According to SCAN, cerium monosulfide (CeS) (#225) (remark: in its own antiferromagnetic order) has a total magnetic moment per atom of 0.0 μ_B/atom.

At the r2SCANh level, kyawthuite (bismuth antimonate) (#15) shows a volume per atom of 13 Å^3/atom. Measurements on BiSbO4 (C2/c) find a volume of 12.86 Å³/atom (293 K, diffraction).

According to BLYP, orthorhombic Ag8GeS6 (remark: it relaxed far from the starting structure) has a cell length a of 15.706 Å, a unit cell dimension b of 7.898 Å and a lattice parameter c of 11.170 Å. Experimentally, it has a = 15.149, b = 7.476, c = 10.589 Å (diffraction, on the paper's own axes).

At the revPBE+D3 level, CuHo2BaO5 (#62) shows a volume per atom of 14 Å^3/atom. In experiments on CuHo2BaO5 (Pnma), the volume is 13.67 Å³/atom (diffraction).

At the HSEsol level, huntite-type gadolinium ferroborate shows a volume per atom of 10 Å^3/atom. As measured, it has a volume of 9.87 Å³/atom (297 K, diffraction).

At the r2SCAN level, iron(III) oxychloride (FeOCl) (#59) shows a cell length a of 3.322 Å, a unit cell dimension b of 3.739 Å and a lattice parameter c of 8.131 Å. When it is measured, a = 3.79 Å (on the paper's own axes).

At the B3LYP level, pyrite-type OsS2 (Pa-3) shows a heat of formation of -0.4 eV/atom. As measured, it has a formation enthalpy of -35 kcal/mol (298 K).

According to BEEF-vdW, caesium silver bismuth bromide double perovskite has an elastic modulus C33 of 28.2 GPa, an elastic modulus C44 of 7.1 GPa and an elastic modulus C66 of 7.1 GPa. Experimentally, it has a C44 of 10.1 GPa (single crystal, 293 K, Brillouin light scattering).

According to PBEsol, Fe2MnSi (Fm-3m) has a spin moment of iron of 0.52 μ_B.

At the MS2 level, Hg3Tl2Te4 (#15) shows a heat of formation of -0.2 eV/atom.

At the PBE+D3 level, molybdenum (Mo) (#229) shows a cell length a of 3.130 Å. Experimentally, it has a = 3.147 Å (bcc, 293 K).

At the HSEsol level, Cr5B3 (#140) shows a spin moment of chromium of 1.57 μ_B.

According to PBE, SmNaP2S6 (#14) has a volume per atom of 23 Å^3/atom. In the lab, it shows a volume of 21.80 Å³/atom (diffraction).

According to r2SCAN0, potassium metaborate (KBO2) (#167) has a computed E_g of 7.0 eV.

According to r2SCAN+rVV10, harmonic, vacancy-ordered double perovskite dicesium tin hexaiodide (remark: without LO-TO splitting) has a highest optical phonon frequency at Γ of 162 cm-1.

At the r2SCANh level, SnAg2BaS4 (#23) shows a computed smallest direct gap of 1.98 eV.

At the RPBE level, CoPt3 (Pm-3m) shows an isotropic shear modulus of 85.0 GPa, a tensile modulus (isotropic) of 225 GPa, an isotropic Poisson's ratio of 0.324, an elastic modulus C11 of 299 GPa, an elastic modulus C12 of 171 GPa and an elastic modulus C13 of 171 GPa. When it is measured, the C11 is 297 GPa (L12 ordered (Cu3Au type), single crystal, 300 K, inelastic neutron scattering).

According to r2SCAN+D3, cubic Laves phase Fe2Zr has an elastic modulus C33 of 238 GPa, an elastic modulus C44 of 97.8 GPa and an elastic modulus C66 of 97.8 GPa.

According to SCAN, CeAl2 (Fd-3m) has a heat of formation of -0.5 eV/atom. Experiment gives it a formation enthalpy of -39 kcal/mol (298 K).

According to r2SCAN, tarapacaite (dipotassium chromate) (remark: the highest polar mode's) has an ω_TO(Γ) of 976 cm-1.

According to r2SCAN+rVV10, rock-salt NbC (Fm-3m) has an elastic modulus C33 of 694 GPa, an elastic modulus C44 of 183 GPa and an elastic modulus C66 of 183 GPa. In experiments on it, the C44 is 150 GPa (rock salt, single crystal).

At the RPBE level, barium magnesium tetrafluoride (BaMgF4) (#36) shows an elastic modulus C33 of 85.2 GPa, an elastic modulus C44 of 14.8 GPa and an elastic modulus C66 of 25.3 GPa.

According to r2SCAN+D3, NaBO2 (R-3c) has a cell length a of 11.819 Å and a lattice parameter c of 6.257 Å. When it is measured, a = 11.93, c = 6.46 Å.

According to BEEF-vdW, rutile magnesium difluoride has a heat of formation of -3.7 eV/atom. Experimentally, MgF2 (P42/mnm) has a formation enthalpy of -1123.4 kJ/mol (298 K).